Computed values

1. Sn7SSe3Te3 (Cm): PBEsol V/N 28.0 A^3/atom
2. InBSb₂ (P3m1): revPBE V/N 27.2 A^3/atom
3. Sr₂AuGaO₄ (P4/mmm): SevenNet-0 (machine-learned potential) V/N 15.1 A^3/atom
4. Ga₂Al₂SbAs₃ (R3m), under biaxial strain of +4.5% in the (112̄0) plane: GFN1-xTB (tight binding) V/N 25.4 A^3/atom
5. SbTiO3 (Pm-3m), at 4 GPa: SevenNet-l3i5 (machine-learned potential) V/N 12.0 A^3/atom
6. Ge3Si5C4 (P3m1), at 3 GPa: PBE (remark: doubtful: the k-mesh, or the interpolation on it, may be too coarse) V/N 14.5 A^3/atom
7. BaCu₃Ga₄ (P4/mmm), under biaxial strain of +1.5% in the (001) plane: PET-OMat-S (machine-learned potential) V/N 19.6 A^3/atom
8. w-BN (P63mc): PBE V/N 6.0 A^3/atom; vs measured: BN (F-43m): volume = 5.91 Å³/atom (diffraction)
9. thallium monoselenide (I4/mcm): PET-OMAD-S (machine-learned potential) V/N 26.1 A^3/atom
10. rocksalt indium mononitride (Fm3̄m): GFN1-xTB (tight binding) V/N 14.3 A^3/atom; vs measured: InN (P63mc): volume = 15.39 Å³/atom (diffraction)
11. AlIn₂GaO₆ (R3): PBE V/N 11.4 A^3/atom
12. TaNb2CN2 (C2): PET-OMat-S (machine-learned potential) V/N 11.2 A^3/atom
13. Ga₂TeSe (R3m): CHGNet 0.3.0+D3(BJ) (machine-learned potential) V/N 26.4 A^3/atom
14. YMoSe₃ (P3m1): PBE+D3(BJ) V/N 25.7 A^3/atom
15. ZrSi₃O₈ (Cm): PBE V/N 10.7 A^3/atom
16. VSiC2 (P3m1): PBEsol V/N 10.8 A^3/atom
17. Ag₂Nb₂O₃Se₃ (R3): SevenNet-l3i5 (machine-learned potential) V/N 19.0 A^3/atom
18. MgP₂TiS₆ (C2): PBE+D3(BJ) (remark: not the ground state) V/N 19.5 A^3/atom
19. Co₄GeSi₃ (R3), at 1.5 GPa: GFN1-xTB (tight binding) V/N 11.5 A^3/atom
20. In₄GeO₈ (C2/m): LDA V/N 12.9 A^3/atom
21. Ce₂InO₂ (I4/mmm): PBEsol V/N 20.1 A^3/atom
22. cubic MnZrF6 (Fm-3m): PBE V/N 17.9 A^3/atom
23. InAlN2 (Cm), +1.2% uniaxial strain along [010]: PET-OMAD-S+D3(BJ) (machine-learned potential) V/N 12.7 A^3/atom
24. InAl3AsBi3 (Cm), -1.2% biaxial strain in the (001) plane: PBEsol V/N 30.3 A^3/atom
25. In₅AlN₆ (Cm): PBEsol V/N 14.5 A^3/atom
26. GeSi₅ (C2/m): PBEsol V/N 20.5 A^3/atom
27. MoAg (Cmmm), under biaxial strain of +2% in the (100) plane: PBE V/N 16.6 A^3/atom
28. hafnium(III) nitride (F4̄3m): PBEsol V/N 14.4 A^3/atom; vs measured: HfN (Fm-3m): volume = 11.53 Å³/atom (diffraction)
29. PdAu (R-3m), +2.4% biaxial strain in the (10-10) plane: PET-MAD-S 1.6 (machine-learned potential) V/N 16.6 A^3/atom
30. KCuMnS₂ (I4̄m2): PET-OMat-S (machine-learned potential) V/N 21.1 A^3/atom
31. Cd2Hg3Se2Te3 (Imm2), +3% biaxial strain in the (001) plane: PBEsol V/N 32.5 A^3/atom
32. Sn₂Ge₅Si (Fmm2): LDA V/N 24.9 A^3/atom